r²SCAN predicts that Mg₄ZnSeTe₄ (Cm) (remark: doubtful) has a hole effective mass (harmonic mean over directions) of 0.464 mₑ.
SevenNet-l3i5 (machine-learned potential) predicts that BaMn₂Ge₂ (I4/mmm) ((001) biaxial strain, ε = +1%) (remark: doubtful: it relaxed to a cell whose proportions differ from the given one's by over 8%) has a cell volume per atom of 21.4 Å3/atom.
HSE gives TaCu₂Al (P4/mmm) a ΔHf of -0.09 eV per atom.
optPBE-vdW predicts that Ba₄SnGeBi₄ (Cm) (+2.4% biaxial strain parallel to (010), zero out-of-plane strain) has a total energy per atom referenced to zero strain of 7.714 meV/atom and an average of the two in-plane principal stresses (tension taken as positive) of 1.333 GPa.
r²SCAN gives Ca₅In₄Al (P4/mmm) a stiffness matrix element C33 of 48.22 GPa, a stiffness matrix element C44 of 41.92 GPa and a Poisson's ratio (Voigt–Reuss–Hill average) of 0.256.
SOGGA predicts that Co₁₀NiPtAl₄ (Imm2) (-3% uniaxial strain parallel to [100]) has a density of states within about 0.4 eV of the Fermi energy of 1.184 states/eV per atom, a spin polarization near the Fermi level of -61.99 % and a largest atomic spin magnetic moment of 1.372 μB.
HSE predicts that TlGaF₆ (R3̄) (remark: doubtful) has a hole effective mass (harmonic mean over directions) of 2.067 mₑ.
SevenNet-0 (machine-learned potential) gives CoNi₈ (I4/mmm) a lowest optical phonon frequency at Γ (imaginary shown as negative) of 174.1 cm^-1.
r²SCAN gives SrPd3Au2 (P6/mmm) a unit cell dimension a of 5.522 Å, a c lattice constant of 4.480 Å, a density of 11.24 g cm⁻³ and an average nearest-neighbor distance of 2.822 Å.
PET-OMat-S (machine-learned potential) gives Ti₄ZrSiN₂ (P6̄m2) a bulk modulus B of 145 GPa.
GFN1-xTB (tight binding) gives Nb₈Re (I4/mmm) a GH of 44.43 GPa, a Hill Young's modulus EH of 116.2 GPa, a stiffness matrix element C11 of 145.2 GPa, a stiffness matrix element C12 of 73.82 GPa, a stiffness matrix element C13 of 77.87 GPa and a stiffness matrix element C33 of 154.9 GPa.
GGA-PBEsol predicts that Zr₂Nb₄Mo₂Si₃Ge (C2) has a density of states within about 0.4 eV of the Fermi energy of 0.729 states/eV per atom.
GGA-PBEsol gives MnFe₃PtNi (Pmm2) (5 GPa) (remark: doubtful) a density of states within about 0.2 eV of the Fermi energy of 0.953 states/eV per atom, a spin polarization near the Fermi level of -11.92 % and a largest atomic spin magnetic moment of 2.572 μB.
HSE predicts that AgAlTiO4 (I-4) has a theoretical minimum direct band gap of 2.818 eV.
rigid-ion Morse (force field) predicts that CaZn₂O₃ (I4̄m2) has a stiffness matrix element C44 of 1.94 GPa, a Poisson's ratio (Voigt–Reuss–Hill average) of 0.461, a speed of sound (longitudinal, polycrystalline) of 5.451 km s⁻¹, a transverse acoustic velocity vT in polycrystalline form of 1.459 km s⁻¹ and a Debye temperature ΘD from the average sound velocity of 207.8 K.
PET-MAD-S 1.6 (machine-learned potential) predicts that TiNbWRu₃ (P4mm) has a lowest optical phonon frequency at Γ (imaginary shown as negative) of 59.22 cm^-1.
EAM (force field) gives CoAgAl₂ (Fm3̄m) a lowest optical phonon frequency at Γ (imaginary shown as negative) of 115.1 cm^-1.
HSE06+D3(BJ) gives TaSn₃Se₈ (P3̄m1) (remark: doubtful: it includes the strain energy of another functional's geometry) a ΔHf of -0.51 eV per atom.
PET-OMat-S (machine-learned potential) predicts that V5CuCo4 (P4/mmm) has a GH of 68.00 GPa, a Hill Young's modulus EH of 182.5 GPa, a stiffness matrix element C11 of 328.8 GPa, a stiffness matrix element C12 of 105.4 GPa, a stiffness matrix element C13 of 144.6 GPa and a stiffness matrix element C33 of 287.7 GPa.
r2SCAN-L gives TaNi₆Cd (P4/mmm) a density of states within about 0.2 eV of the Fermi energy of 0.871 states/eV per atom.
rSCAN predicts that Mg4InSe5 (I4/mmm) (remark: doubtful: it includes the strain energy of another functional's geometry) has a ΔHf of -1.25 eV per atom.
MACE-MPA-0 (machine-learned potential) gives ZnSnSeTe (I-4m2) (remark: without LO-TO splitting) a maximum zone-center phonon frequency (no LO-TO splitting) of 146 cm^-1.
rVV10 predicts that C₃H₃BrN₂O₃ (P2₁/m) has a me* of 4.11 mₑ.
GGA-PBEsol predicts that Pt₅Ni₃ (R3̄m) has a density of 17.63 g cm⁻³, an average nearest-neighbor distance of 2.661 Å, a unit cell dimension a of 5.385 Å, a c lattice constant of 12.96 Å and an average Ni-site bond length (12 nearest neighbors) of 2.676 Å.
r²SCAN gives CuGaSnSe₄ (Imma) (cell parameters taken from CuAlSnSe₄) a 50th-percentile optical transition energy of 3.881 eV.
EAM (force field) predicts that MgPdAu6 (I4/mmm) has a GH of 28.13 GPa, a Hill Young's modulus EH of 79.29 GPa, a stiffness matrix element C11 of 162.8 GPa, a stiffness matrix element C12 of 135.9 GPa, a stiffness matrix element C13 of 136.4 GPa and a stiffness matrix element C33 of 166.8 GPa.
PET-OMat-S (machine-learned potential) predicts that LiZnAs (P6₃mc) has a stiffness matrix element C44 of 32.39 GPa, a Poisson's ratio (Voigt–Reuss–Hill average) of 0.254, a speed of sound (longitudinal, polycrystalline) of 4.461 km s⁻¹, a transverse acoustic velocity vT in polycrystalline form of 2.563 km s⁻¹ and a Debye temperature ΘD from the average sound velocity of 329.1 K.
rev-vdW-DF2 gives SrPbZn2O2S2 (P3m1) (+2.4% uniaxial strain along [11-20]) a theoretical band gap of 2.14 eV.
HISS+SOC gives BaSrZrTaO₆ (P4₂/mmc) a theoretical band gap of 0.00 eV.
MS-PBEl gives MgAl₂Se₄ (Ama2) (remark: doubtful: it includes the strain energy of another functional's geometry) a ΔE vs. I4̄ order of 39.69 meV/atom.
GGA-PBEsol predicts that Sr₂PbTiO₆ (P4mm) has a cell volume per atom of 14.0 Å3/atom.
As measured, LiFeO2 (alloy, Fm-3m) has a formation enthalpy of -750.7 kJ/mol (solution calorimetry). GGA-PBEsol gives LiFeO₂ (I4₁/amd) a ΔHf of -1.61 eV per atom.